First-principles data

ZnIr2B2 (I4/mmm)
functional: a learned potential, on a structure that the potential relaxed and DFT didn't
mean atomic volume of the structure optimised with a machine-learned potential and not with DFT: 10.93 Å3/atom
formation energy from a machine-learning potential on its own relaxed structure without DFT relaxation: -0.226 eV per atom
energy relative to competing phases from a machine-learning potential, on a geometry optimized with the potential but not with DFT: 86 meV atom⁻¹
measured: volume = 11.08 Å³/atom (diffraction)

SnFe4Sb3 (Amm2)
functional: a learned potential, on a structure that the potential relaxed and DFT didn't
mean atomic volume of the structure optimised with a machine-learned potential and not with DFT: 19.79 Å3/atom
formation energy from a machine-learning potential on its own relaxed structure without DFT relaxation: 0.086 eV per atom
energy relative to competing phases from a machine-learning potential, on a geometry optimized with the potential but not with DFT: 124 meV atom⁻¹

Os4WHf2Mg (P4/mmm)
functional: a learned potential, on a structure that the potential relaxed and DFT didn't
mean atomic volume of the structure optimised with a machine-learned potential and not with DFT: 15.86 Å3/atom
formation energy from a machine-learning potential on its own relaxed structure without DFT relaxation: -0.296 eV per atom
energy relative to competing phases from a machine-learning potential, on a geometry optimized with the potential but not with DFT: 83 meV atom⁻¹

Sn2GaSb (I-42d)
functional: a learned potential, on a structure that the potential relaxed and DFT didn't
mean atomic volume of the structure optimised with a machine-learned potential and not with DFT: 31.35 Å3/atom
formation energy from a machine-learning potential on its own relaxed structure without DFT relaxation: -0.029 eV per atom
energy relative to competing phases from a machine-learning potential, on a geometry optimized with the potential but not with DFT: 80 meV atom⁻¹

ZrScSi2Se2 (P4mm)
functional: a learned potential, on a structure that the potential relaxed and DFT didn't
mean atomic volume of the structure optimised with a machine-learned potential and not with DFT: 18.12 Å3/atom
formation energy from a machine-learning potential on its own relaxed structure without DFT relaxation: -1.199 eV per atom
energy relative to competing phases from a machine-learning potential, on a geometry optimized with the potential but not with DFT: 85 meV atom⁻¹

Sr3Y8BeF32 (Pm)
functional: a learned potential, on a structure that the potential relaxed and DFT didn't
mean atomic volume of the structure optimised with a machine-learned potential and not with DFT: 13.28 Å3/atom
formation energy from a machine-learning potential on its own relaxed structure without DFT relaxation: -4.332 eV per atom
energy relative to competing phases from a machine-learning potential, on a geometry optimized with the potential but not with DFT: 64 meV atom⁻¹

In3ReBa6P8 (P1)
functional: a learned potential, on a structure that the potential relaxed and DFT didn't
mean atomic volume of the structure optimised with a machine-learned potential and not with DFT: 28.52 Å3/atom
formation energy from a machine-learning potential on its own relaxed structure without DFT relaxation: -0.835 eV per atom
energy relative to competing phases from a machine-learning potential, on a geometry optimized with the potential but not with DFT: 126 meV atom⁻¹

LuScAl (P4mm)
functional: a learned potential, on a structure that the potential relaxed and DFT didn't
mean atomic volume of the structure optimised with a machine-learned potential and not with DFT: 22.52 Å3/atom
formation energy from a machine-learning potential on its own relaxed structure without DFT relaxation: -0.298 eV per atom
energy relative to competing phases from a machine-learning potential, on a geometry optimized with the potential but not with DFT: 45 meV atom⁻¹

Ti4C3Te (P6_3/mmc)
functional: a learned potential, on a structure that the potential relaxed and DFT didn't
mean atomic volume of the structure optimised with a machine-learned potential and not with DFT: 12.32 Å3/atom
formation energy from a machine-learning potential on its own relaxed structure without DFT relaxation: -0.810 eV per atom
energy relative to competing phases from a machine-learning potential, on a geometry optimized with the potential but not with DFT: 81 meV atom⁻¹

CuPbO2 (P4/nmm)
functional: a learned potential, on a structure that the potential relaxed and DFT didn't
mean atomic volume of the structure optimised with a machine-learned potential and not with DFT: 14.31 Å3/atom
formation energy from a machine-learning potential on its own relaxed structure without DFT relaxation: -0.788 eV per atom
energy relative to competing phases from a machine-learning potential, on a geometry optimized with the potential but not with DFT: 160 meV atom⁻¹

TaC (P63/mmc)
functional: a learned potential, on a structure that the potential relaxed and DFT didn't
mean atomic volume of the structure optimised with a machine-learned potential and not with DFT: 11.18 Å3/atom
formation energy from a machine-learning potential on its own relaxed structure without DFT relaxation: -0.663 eV per atom
energy relative to competing phases from a machine-learning potential, on a geometry optimized with the potential but not with DFT: 74 meV atom⁻¹
measured: TaC (Fm-3m): volume = 11.04 Å³/atom (diffraction); TaC (fcc, Fm-3m): formation enthalpy = -150.7 kJ/mol, or -0.781 eV/atom (298 K)

RuZr2LaTe (P4/nmm)
functional: a learned potential, on a structure that the potential relaxed and DFT didn't
mean atomic volume of the structure optimised with a machine-learned potential and not with DFT: 23.37 Å3/atom
formation energy from a machine-learning potential on its own relaxed structure without DFT relaxation: -0.833 eV per atom
energy relative to competing phases from a machine-learning potential, on a geometry optimized with the potential but not with DFT: 160 meV atom⁻¹